Computed values

The (100) facet of D022 tantalum trialuminide [I4/mmm] (3.9-Å-thick slab) was studied in RPBE, where its electronic density of states near the Fermi level (within about 0.2 eV) equals 1.009 states/eV per atom.
A two-dimensional structure of 3R-tungsten disulphide (layer number N = 1) was studied in HSE06 hybrid DFT, where its E_vac − E_VBM equals 6.06 eV. When WS2 (R3m) is measured, the ionisation energy is 5.74 eV (film, 1 layer).